First-principles data

Within GGA-PBEsol, FeCo₂Mg₄ (I4/mmm) is found to have a stiffness matrix element C13 of 55.55 GPa, a stiffness matrix element C33 of 64.59 GPa, a stiffness matrix element C44 of 58.95 GPa, a largest atomic spin magnetic moment of 2.206 μ_B, a VRH Poisson's ratio of 0.294 and a longitudinal acoustic velocity (polycrystalline average) of 5.064 km s⁻¹.

Within GGA-PBEsol, Y₆MoO₁₂ (R-3) (-1.5% axial strain in the [11-20] direction) is found to have a lowest optical-branch frequency at the BZ center (negative for an imaginary mode) of 107.0 cm-1, a relative permittivity εr (electronic contribution, averaged over directions) of 4.918 and a direction-averaged n(0) of 2.217.

NaAgLi₂ZrO₄ (Cm) was studied in RS-DDH, where its calculated energy gap equals 3.89 eV.

Within r²SCAN, Tl2AsBi (I-42d) (remark: without LO-TO splitting) is found to have a top zone-centre optical mode of 175 cm-1.

GaAl4N5 (Imm2) was studied in r²SCAN, where its lattice parameter a equals 3.108 Å, its cell length b equals 15.54 Å, its lattice parameter c equals 4.393 Å, its mass per unit volume equals 3.877 g/cm^3, its average distance from each atom to its closest neighbor equals 1.893 Å and its minimum first-shell coordination distance d_min of Ga equals 1.943 Å.

Within SG4, GaAl₄N₂P₃ (I-4m2) is found to have a heat of formation of -0.58 eV/atom.

K₃H₂F (Immm) was studied in GGA-PBEsol, where its volume equals 20.6 Å³ per atom.

Sr₅MgO₆ (C2/m) (+3% biaxial (100) strain at constant perpendicular cell length) was studied in HSE, where its calculated energy gap equals 4.60 eV.

MgCN2 (R-3m) was studied in evGW@r²SCAN (remark: doubtful: the step to a band edge, which was taken from another method's bands, may not hold here), where its calculated energy gap equals 6.61 eV.

Within GGA-PBEsol, Be₄Se₃S (Amm2) is found to have a heat of formation of -0.81 eV/atom.

KN₃ (R-3m) (sheared by +6.75% between the [1-100] and [11-20] axes) was studied in LDA, where its E_strained − E_unstrained equals 1.435 meV atom⁻¹ and its shear stress component equals 0.369 GPa.

Within LDA, Ba₃OTe₂ (P-3m1) is found to have a calculated Eg (direct) of 1.577 eV.

Within PBE0, MgBeCd₄Se₂Te₄ (C2) (+2% [010] uniaxial strain, lateral dimensions fixed) is found to have a calculated Eg (direct) of 2.289 eV.

AuCaBi (F-43m) was studied in r²SCAN, where its mass per unit volume equals 8.988 g/cm^3, its average distance from each atom to its closest neighbor equals 2.991 Å, its lattice parameter a equals 6.908 Å and its average distance from the Ca site to its 4 nearest neighbors equals 2.991 Å. Experiment gives it a = 6.851 Å (diffraction).

Within AM05, CrCo₅ (Cmmm) (remark: doubtful: it includes the strain energy of another functional's geometry) is found to have a heat of formation of 0.04 eV/atom.

YRu₂P₂ (I4/mmm) (sheared by +3.38% between the [100] and [001] axes) was studied in PET-OMat-S (machine-learned potential) (remark: without LO-TO splitting), where its top zone-centre optical mode equals 407 cm-1.

Within GGA-PBEsol, Ag2Li2ZrO4 (C2/m) is found to have a volume of 12.3 Å³ per atom.

CoTeO (P4/nmm) was studied in HSE, where its calculated energy gap equals 0.00 eV.

SiGe (P-6m2) was studied in HSEsol, where its calculated Eg (direct) equals 1.102 eV.

Within GGA-PBEsol, CuZnScSe₃ (Cm) (remark: doubtful) is found to have a directional harmonic mean hole mass ⟨1/mh*⟩⁻¹ of 0.833 m₀.

Cu₃PS₄ (P-43m) was studied in r²SCAN, where its heat of formation equals -0.35 eV/atom.

Within GGA-PBEsol, K₅AuCl₄ (C2/m) is found to have an εs of 5.6.

Within LDA, InSb-I is found to have a volume of 33.7 Å³ per atom. As measured, it has a volume of 33.85 Å³/atom (diffraction).

In4GaAsSb4 (Imm2) (+2.4% biaxial strain in the (001) plane, other dimensions held) was studied in HSE, where its calculated energy gap equals 0.00 eV.